DFT results

With LDA, we obtain for Ni3Fe5 (space group Cmm2, #35) (P = 12 GPa) a DOS near E_F (about ±0.2 eV) of 0.897 states/eV per atom, a spin polarization P close to the Fermi level of -9.59 % and a highest spin moment of any atom of 2.581 μB.
Calculations on TiWC (space group P3m1, #156) with PET-OMat-S (machine-learned potential) yield a V/N of 12.7 Å³ per atom.
With GLLB-SC, we obtain for CaCd2ZnO4 (space group Pm, #6) (under +3.6% shear between [010] and [001]) a calculated band-gap energy of 2.24 eV.
With PBEsol, we obtain for a sheet of TaSe2 a nearest-neighbor distance averaged over all atoms of 2.585 angstrom, a thickness between the outermost atoms of 3.313 angstrom, a unit-cell edge length a of 3.437 angstrom and a ⟨d_NN⟩ (Ta site, 6-fold coordination) of 2.585 angstrom.
Calculations on CuGaO2 (space group Pna21) with PBEsol yield a Debye temperature (elastic) of 350.8 K.
With r2SCAN, we obtain for Zr2TiSiO8 (space group Cmmm, #65) (remark: doubtful) an effective mass of electrons of 1.73 m_0.
Calculations on TiWO5 (space group Pmn21, #31) ((001) biaxial strain, ε = +0.5%) with PBEsol yield a calculated E_g^dir of 1.360 eV.
With MACE-MPA-0 (machine-learned potential), we obtain for ordered Hf0.5Zr0.5Ge (space group Pmmn, #59) (remark: doubtful) a V/N of 19.0 Å³ per atom.
Calculations on SnTiTe4 (space group P-3m1, #164) (P = 1.5 GPa) with r2SCAN+rVV10 yield a DOS near E_F (about ±0.2 eV) of 0.368 states/eV per atom.
With PET-OMat-S (machine-learned potential), we obtain for PdNiGeSi (space group Pmc21, #26) (uniaxial strain ε = -1.2% along [100]) an E_strain of 0.489 meV/atom and a longitudinal stress in uniaxial tension (+) or compression (−) of -0.810 GPa.
Calculations on HfZr3O8 (space group I-42m) (at 12 GPa) with r2SCAN yield a direction-averaged hole mass m_h (harmonic mean) of 1.126 m_0.
With PET-OMat-S (machine-learned potential), we obtain for ordered IrNiGe0.5Si1.5 (space group Pm, #6) a lowest optical-branch frequency at the BZ center (negative for an imaginary mode) of 96.49 1/cm.
With r2SCAN, we obtain for ilmenite-type MnSnO3 a calculated E_g^dir of 0.797 eV.
With PBEsol, we obtain for PbSi3C4 (space group P3m1, #156) a direction-averaged hole mass m_h (harmonic mean) of 0.584 m_0, a Voigt–Reuss–Hill shear modulus of 130.4 GPa, a Young's modulus (Voigt–Reuss–Hill average) of 315.2 GPa, an elastic stiffness constant C11 of 371.1 GPa and an elastic stiffness constant C12 of 96.02 GPa.
With rev-vdW-DF2, we obtain for fcc Sn a V/N of 29.3 Å³ per atom. In the lab, Sn (I41/amd) shows a volume of 27.06 Å³/atom (298 K, diffraction).
Calculations on BiSb3S6 (space group R3m, #160) with r2SCAN+rVV10 yield a direction-averaged hole mass m_h (harmonic mean) of 0.296 m_0.
With LDA, we obtain for SnSi2C3 (space group P3m1, #156) an effective mass of electrons of 0.31 m_0.
Calculations on YLuO3 (space group P3m1, #156) with PBEsol yield a formation energy from the elements of -3.59 eV per atom.
Calculations on Ti3Cr3Al2C4 (space group P-3m1, #164) (at the lattice parameters of Ti3Ta3Al2C4) with PBEsol yield a nearest-neighbor distance averaged over all atoms of 2.201 angstrom and an average first-shell bond length around the Cr site of 2.059 angstrom.
Calculations on a sheet of W2MoTe2SSe3 with PBEsol (remark: doubtful) yield an E_vac − E_CBM of 3.66 eV.
Calculations on CoPt2Ni (space group I-4m2, #119) with PBE yield a magnetic moment of 0.82 μ_B/atom.
With AM05, we obtain for Pt5HgP (space group P4/mmm, #123) a DOS near E_F (about ±0.2 eV) of 0.453 states/eV per atom.
Calculations on a nanosheet of Nb3WS4Se4 (uniaxial ΔL/L_0 = +3% along the in-plane direction orthogonal to a shortest lattice vector) with WC yield a DOS near E_F (about ±0.2 eV) of 0.629 states/eV per atom.
With PBEsol, we obtain for ordered PbZr0.5Ti0.5O3 (space group Cm, #8) a direction-averaged hole mass m_h (harmonic mean) of 0.558 m_0.
With GW (G0W0@PBE), we obtain for YScGaN3 (space group P3m1, #156) (at the lattice parameters of YScInN3) a calculated E_g^dir of 2.615 eV.
With r2SCAN, we obtain for NaFeF3 (space group Cmcm, #63) a magnetic moment of 0.00 μ_B/atom.
Calculations on ZrGe3Si2N8 (space group Pm, #6) with MACE-MPA-0 (machine-learned potential) yield a Voigt–Reuss–Hill shear modulus of 58.16 GPa, a Young's modulus (Voigt–Reuss–Hill average) of 155.9 GPa, a Poisson's ratio (Voigt–Reuss–Hill average) of 0.341, a polycrystalline longitudinal sound velocity of 7.362 km/s, a polycrystalline shear wave velocity of 3.620 km/s and a Debye temperature (elastic) of 517.9 K.
With PBEsol, we obtain for MgHf2O5 (space group Cmcm) (-1.6% uniaxial strain along [010]) a V/N of 13.0 Å³ per atom.
Calculations on GaAl2P2As (space group P3m1) with PBE yield a V/N of 21.8 Å³ per atom.
Calculations on YGaN2 (space group I41/amd, #141) with PET-OMat-S (machine-learned potential) (remark: without LO-TO splitting) yield a highest phonon wavenumber at q = 0 (without LO–TO splitting) of 605 1/cm.
Calculations on Fe2Co3Ni3 (space group Pmmm, #47) with WC yield a magnetic moment of 1.51 μ_B/atom.
Calculations on RbAlO2 (space group Fd-3m, #227) with LDA yield a calculated E_g^dir of 3.244 eV.